{"compound": "MgZnO2", "space_group": "P3m1", "system": "(0001) in-plane biaxial strain of +2%, no out-of-plane cell relaxation", "method": "PBEsol", "mean distance to the nearest neighbour [Å]": 2.002, "shortest distance from O to its first shell of neighbours [Å]": 1.992, "longest distance from O to its first shell of neighbours [Å]": 2.017}
{"compound": "GdAu2", "space_group": "P6/mmm", "system": "pressurized to 3 GPa", "method": "PBEsol", "density of states within about 0.2 eV of the Fermi level [states/eV per atom]": 0.814, "spin polarisation near the Fermi level [%]": -17.18, "shear modulus (Hill average) [GPa]": 25.97, "Young's modulus (Hill average) [GPa]": 72.21, "elastic constant C11 [GPa]": 199.8, "elastic constant C12 [GPa]": 164.0}
{"compound": "CuZnSe2", "space_group": "R3m", "method": "PBE", "volume [Å³ per atom]": 22.2}
{"compound": "NiTiO3 (nickel titanium trioxide)", "space_group": "R3c", "system": "ε_biax = +1% in the (0001) plane", "method": "r2SCAN", "strain normal to the (0001) plane [%]": -0.938}
{"compound": "SnSSe", "system": "two-dimensional crystal", "method": "LDA", "electron affinity [eV]": 5.53}
{"compound": "FeSi (iron monosilicide)", "space_group": "P213", "system": "lattice parameters set to RuSi values", "method": "PBE", "density of states within about 0.2 eV of the Fermi level [states/eV per atom]": 0.905, "spin polarisation near the Fermi level [%]": -75.52, "shear modulus (Hill average) [GPa]": 61.20, "Young's modulus (Hill average) [GPa]": 138.5, "elastic constant C11 [GPa]": 117.1, "elastic constant C12 [GPa]": 35.52, "experiment": "unstrained FeSi (P213): shear modulus 116.5 GPa (ultrasonic interferometry with synchrotron X-rays), Young's modulus 310 GPa, C11 316.7 GPa (single crystal, 300 K), C12 112.9 GPa (single crystal, 292.8 K, ultrasonic pulse-echo)"}
{"compound": "Al8As7Bi", "space_group": "Pmm2", "method": "PET-OMat-S (machine-learned potential)", "remark": "without LO-TO splitting", "highest zone-center phonon frequency [cm⁻¹]": 373}
{"compound": "In2GaAlAs2P2", "space_group": "Pmm2", "system": "+4.5% shear deformation between [100] and [010]", "method": "r2SCAN", "hole mass (harmonic mean over directions) [m_e]": 0.196}
{"compound": "FeVO4 (iron orthovanadate)", "space_group": "Cmcm", "system": "+0.75% shear deformation between [001] and [010]", "method": "RPBE", "remark": "not the ground state", "largest spin moment on one atom [μB]": 3.985, "experiment": "unstrained FeVO4 (P-1): ordered moment 4.51 μB (for Fe, the largest of three sites, along the ellipse's major axis, at 2 K, by neutron diffraction)"}
{"compound": "ZnO (zinc monoxide)", "space_group": "P63/mmc", "method": "PBE+D3(BJ)", "density [g/cm³]": 4.747, "mean distance to the nearest neighbour [Å]": 1.886, "lattice constant a [Å]": 3.266, "lattice constant c [Å]": 6.162, "shortest distance from Zn to another atom [Å]": 1.886, "experiment": "ZnO (wurtzite, P63mc): density 5.675 g/cm³ (298 K, X-ray)"}
{"compound": "Ta2VC3", "space_group": "P-6", "method": "PET-OMat-S (machine-learned potential)", "volume [Å³ per atom]": 11.3}
{"compound": "Pb2ZrTiO6 (lead zirconate titanate 50/50)", "space_group": "P4/mmm", "method": "LDA", "calculated smallest direct gap [eV]": 1.624}
{"compound": "TiSi3O8", "space_group": "R3m", "system": "R3m-type order, 50% pairs of dissimilar atoms", "method": "PBEsol", "lattice constant a [Å]": 5.380, "lattice constant c [Å]": 26.95, "density [g/cm³]": 1.918, "mean distance to the nearest neighbour [Å]": 1.630}
{"compound": "ZrSn5N8", "space_group": "F-43m", "method": "PET-OMAD-S (machine-learned potential)", "lowest optical phonon at the zone centre (negative if imaginary) [cm⁻¹]": 104.1}
{"compound": "AlB3N4", "space_group": "P3m1", "system": "ε_biax = -2% in the (11-20) plane", "method": "GFN1-xTB (tight binding)", "remark": "doubtful", "hole mass (harmonic mean over directions) [m_e]": 2.494}
{"compound": "Sr2HfNbO6", "space_group": "P4/mmm", "method": "r2SCAN+rVV10", "formation energy [eV per atom]": -3.39}
{"compound": "Sr2HfRuO6", "space_group": "I4/m", "system": "ε_biax = -1% in the (100) plane", "method": "PBEsol", "density of states within about 0.2 eV of the Fermi level [states/eV per atom]": 0.266, "spin polarisation near the Fermi level [%]": -89.55, "largest spin moment on one atom [μB]": 1.378, "energy relative to the unstrained cell [meV/atom]": 2.887, "mean in-plane stress, positive in tension [GPa]": -3.464}
{"compound": "Co6PdGaN2", "space_group": "P4/mmm", "system": "+1.5% shear deformation between [110] and [001]", "method": "PBEsol", "density of states within about 0.2 eV of the Fermi level [states/eV per atom]": 1.097, "spin polarisation near the Fermi level [%]": -53.45, "largest spin moment on one atom [μB]": 1.401, "energy relative to the unstrained cell [meV/atom]": 0.560, "shear stress [GPa]": 1.165}
{"compound": "YI3 (yttrium triiodide)", "system": "two-dimensional crystal, lattice parameters set to SbI3 values", "method": "PW91", "remark": "without LO-TO splitting", "highest zone-center phonon frequency [cm⁻¹]": 207}
{"compound": "beta-bismuth(I) iodide", "method": "HSE06@PBE", "calculated band gap [eV]": 0.92, "experiment": "band gap 0.09 eV (ARPES)"}
{"compound": "α-berlinite (aluminium orthophosphate)", "system": "pressurized to 5 GPa", "method": "RPBE", "remark": "doubtful", "hole mass (harmonic mean over directions) [m_e]": 4.934}
{"compound": "AgCu2Sn", "space_group": "Pm", "method": "PET-MAD-S 1.6 (machine-learned potential)", "bulk modulus [GPa]": 100}
{"compound": "Mg5Hg3S4Se4", "space_group": "R3m", "method": "PET-OMat-S (machine-learned potential)", "bulk modulus [GPa]": 47}
{"compound": "Ruddlesden-Popper dibarium stannate", "system": "ε_biax = -1.5% in the (001) plane", "method": "HSE06@PBE", "calculated band gap [eV]": 4.48}